At the DFT (PBE) level, ordered W0.5Mo0.5S2 (P-6m2, no. 187) ([11-20] axis strained uniaxially by +2%) shows a theoretical band-gap energy of 0.78 eV. In experiments on unstrained W0.5Mo0.5S2 (alloy, P63/mmc), the band gap is 1.4 eV (photoluminescence at ambient conditions).
According to MACE-MPA-0 (machine-learned potential), GeSn2N4 (P21/m) (-1% uniaxial strain along [001]) has an E_strained − E_unstrained of 0.521 meV per atom and a stress along the uniaxial loading direction (positive for tension) of -1.082 GPa.
According to DFT (PBE), Al2CS (R3m) (-3.6% biaxial strain in the (0001) plane) has an E_strained − E_unstrained of 37.01 meV per atom and a ⟨σ_∥⟩ (tension positive) of -11.20 GPa.
According to DFT (PBE), chromium zinc nitride (Cr3ZnN) (Pm-3m, no. 221) (remark: doubtful: a missing or small moment may come from starting with too little spin, or none) has a DOS within ~0.4 eV of E_F of 1.113 states/eV per atom.